Computed values

zinc-blende ZnSe (F-43m), (110) surface, 10.0 Å film / HSE / EA 3.35 eV; vs measured: electron affinity 4.12 eV ((110) face, photoemission ionisation energy minus band gap)
GeSi2N4 (Pm, #6), neutral vacant N site (Va_N) (site 6 of 8), relative to the pure elements, supercell of 28 atoms / PBE+D3(BJ) (remark: doubtful: it includes the strain energy of another functional's geometry) / E_f 5.66 eV
Nb2N3 (P-3m1, #164) / PET-MAD-S 1.6 (machine-learned potential) / volume per atom 10.4 Å3/atom
Pt2GeSi(100) surface (Pmn2_1, #31), 3.7 Å thick film / GGA-PBE / γ_surf 0.84 J m⁻²
TaVRu2 (P4/mmm), (110) surface, 4.1 Å film / rSCAN (remark: doubtful: it includes the strain energy of another functional's geometry) / γ_surf 2.67 J m⁻²
PtSeTe(11-20) surface (P3m1, #156), 9.8 Å thick film / GGA-PBEsol / DOS near E_F (about ±0.2 eV) 0.292 states/eV per atom
Al2LuYO6 (R32, #155) / GGA-PBE / average high-frequency dielectric constant 4.149 / n_∞ (orientational average) 2.037 / refractive index difference n_e − n_o -0.044
PdNb2S6 (C2/m), sheet, 1 layer / PBE+D3(BJ) / DOS near E_F (about ±0.2 eV) 0.167 states/eV per atom
MgKP (Cmme, #67), biaxially strained by -4.5% in the ordered crystal's own (110) plane / HSE / calculated width of the largest electronic gap close to E_F 2.747 eV / calculated E_LUMO − E_HOMO 2.747 eV
GaAl4P5 (Cm), Ge substituting for Al (site 1 of 2), 1 in 12 / r2SCAN+rVV10 (remark: doubtful: it includes the strain energy of another functional's geometry) / substitution energy 2.39 eV
InFeO3 (P63/mmc), neutral O vacancy (3-fold site), 30-atom cell / GGA-PBE / DOS near E_F (about ±0.4 eV) 0.515 states/eV per atom / electron spin polarization in an energy window around E_F -28.91 % / total magnetization of the cell 19.63 Bohr magnetons / maximum local spin moment 3.254 Bohr magnetons
CoGe (Pm-3m) / GGA-PBEsol / volume per atom 12.0 Å3/atom